Simulation summary

| compound | symmetry | case | method | remark | result | experimental value |
|---|---|---|---|---|---|---|
| β-Ga2O3 | C2/m | Cl on O's site next to F on O's site | PBE0 | - | binding energy E<sub>b</sub> ((Cl<sub>O</sub>–F<sub>O</sub>)<sup>+2</sup> formed from Cl<sub>O</sub><sup>+1</sup> + F<sub>O</sub><sup>+1</sup>, positive = bound) -0.22 eV | - |
| ordered CdSn<sub>0.5</sub>Ge<sub>0.5</sub>P<sub>2</sub> | I-4 | neutral P vacancy (V<sub>P</sub>), P-rich limit | r2SCAN | - | unrelaxed formation energy E<sub>f</sub> 2.38 eV; ΔM<sub>net</sub> 1 μ_B | - |
| La<sub>2</sub>Ti<sub>3</sub>O<sub>9</sub> (31-1) | C2/m | Ti<sub>3</sub>O<sub>6</sub>-terminated, with La<sub>2</sub>O<sub>3</sub> beneath, from the bulk band edges | HSE06 | - | E<sub>vac</sub> − E<sub>VBM</sub> 7.25 eV | - |
| infinite-layer LaNiO<sub>2</sub> | - | - | r²SCAN+U | - | magnetic moment per atom 0.00 Bohr magnetons per atom | - |
| V<sub>3</sub>PN | Cmcm | neutral P vacancy (Vac<sub>P</sub>), P-rich limit | r2SCAN | - | unrelaxed formation energy E<sub>f</sub> 2.98 eV; ΔM<sub>net</sub> 0.0 μ_B | - |
| In2SnTe | I-42d | (001) surface, ending in half a plane of In over SnTe | r²SCAN+rVV10 | - | surface energy per unit area 0.66 J/m^2 | - |
| AgInTeSe | Cc | Te vacancy, in the growth that favours it most | r²SCAN+rVV10 with HSE06 band edges | - | ΔH<sub>f</sub> (E<sub>F</sub> = E<sub>VBM</sub> + E<sub>g</sub>/2) 1.72 eV | - |
| SrNi<sub>2</sub>Si (001) | Pmmn | Sr-terminated, with Ni<sub>2</sub>Si beneath | r2SCAN | - | WF 2.05 eV | - |
| UPt<sub>4</sub>Au (110) | F-43m | terminated by a half layer of Pt, with UPt<sub>2</sub>Au beneath | r2SCAN | - | site-projected magnetic moment of the outermost U atoms 1.94 μ_B | - |
| Sr<sub>2</sub>Bi<sub>2</sub>O<sub>2</sub>Se<sub>3</sub> | C2/m | Sr vacancy (V<sub>Sr</sub>), optimal growth conditions for forming the defect | r²SCAN with HSE06 band edges | further charges may be stable | ΔH<sub>f</sub> (E<sub>F</sub> = E<sub>VBM</sub> + E<sub>g</sub>/2) 0.88 eV | - |
| BaLaAuSeS<sub>2</sub> | Cmcm | Se vacancy (V<sub>Se</sub>) | r²SCAN+rVV10 with HSE06 band edges | further charges may be stable | FWHM at 300 K of the luminescence from electron capture by a centre of charge +2 0.38 eV | - |
| Cs<sub>2</sub>TaCl<sub>6</sub> (111) | Fm-3m | Cs-terminated, with 3 Cl beneath, from the bulk band edges | HSE06 | - | E<sub>vac</sub> − E<sub>VBM</sub> 4.51 eV | - |
| orthorhombic Sb2Se3 | Pnma | (001) surface, ending in Se over Sb, from the bulk band edges | r²SCAN+rVV10 | - | E<sub>vac</sub> − E<sub>VBM</sub> 5.15 eV | Sb2Se3 (orthorhombic, Pbnm setting, Pnma): ionisation energy = 5.13 eV ((100) face, XPS valence band edge and secondary electron cut-off) |
| Y<sub>2</sub>ZnSe<sub>4</sub> | Fd-3m | antisite Se on the Zn sublattice (Se<sub>Zn</sub>) | r²SCAN+rVV10 with HSE06 band edges | further charges may be stable | FWHM at 300 K of the luminescence from electron capture by a centre of charge +1 0.35 eV | - |
| Ag<sub>2</sub>SnSe<sub>2</sub>S | Cmc2<sub>1</sub> | H interstitial defect (H<sub>i</sub>) | HSE06 | - | (+1/0) level relative to the valence band maximum 0.80 eV; (+1/0) level's depth below the conduction band minimum 0.01 eV | - |
| Sc<sub>0.75</sub>Y<sub>0.25</sub>VO<sub>4</sub> | I4<sub>1</sub>/amd | random solid solution | r2SCAN | - | atomic volume 12.1 A^3/atom | - |
| SrGa<sub>2</sub>Si<sub>2</sub>O<sub>8</sub> | P2<sub>1</sub>/c | substitutional N on the O site (N<sub>O</sub>), 4e (0.27, 0.64, 0.01) | r²SCAN with HSE06 band edges | - | ZPL energy for hole capture by the -1 charge state 3.09 eV; lattice relaxation energy for hole capture by the -1 charge state 1.48 eV; average vibrational quantum for hole capture by a center of charge -1 62 meV; classical barrier height E<sub>b</sub> for nonradiative h⁺ capture at q = -1 0.44 eV; emission peak energy for radiative hole capture in charge state -1 1.62 eV; PL band width W(300 K) for hole capture by the -1 state 0.78 eV | - |
| MgHf2O5 | Cmcm | neutral Mg vacancy, Mg-rich | r2SCAN | - | formation energy E<sub>f</sub> 9.36 eV | - |
| AgInGeTe4 | I-4 | In on Ge's site | r²SCAN+rVV10 with HSE06 band edges | - | (0/−1) level relative to the valence band maximum 0.03 eV; (0/−1) level's depth below the conduction band minimum 1.32 eV | - |
| GeSiSe<sub>3</sub> | C2/m | - | r²SCAN+rVV10 | - | minimum interatomic separation between neighbouring layers 3.55 Å | - |
| SrAl2O4 | C2 | (001) surface, ending in Sr over O, from the bulk band edges | HSE06 | - | E<sub>vac</sub> − E<sub>VBM</sub> 7.01 eV | - |
| ordered BeSe<sub>0.5</sub>S<sub>0.5</sub> | I-42d | substitutional N on the Se site (N<sub>Se</sub>), optimal growth conditions for forming the defect | r²SCAN with HSE06 band edges | - | defect formation energy ΔH<sub>D</sub>,q (q = 0, E<sub>F</sub> = E<sub>V</sub>) 2.83 eV; defect formation energy ΔH<sub>D</sub>,q (q = -1, E<sub>F</sub> = E<sub>V</sub>) 2.97 eV | - |
| B2 zirconium cobalt (111) | Pm-3m | terminated by a half layer of Zr, with Co beneath | r2SCAN | - | perpendicular relaxation of the outermost zirconium atoms away from the slab's central plane -0.16 Å | - |
| Hf<sub>2</sub>NiAl<sub>8</sub> (113) | P4/mmm | terminated by 2 Al, with HfAl beneath | r2SCAN | - | surface energy per unit area 1.22 J/m^2 | - |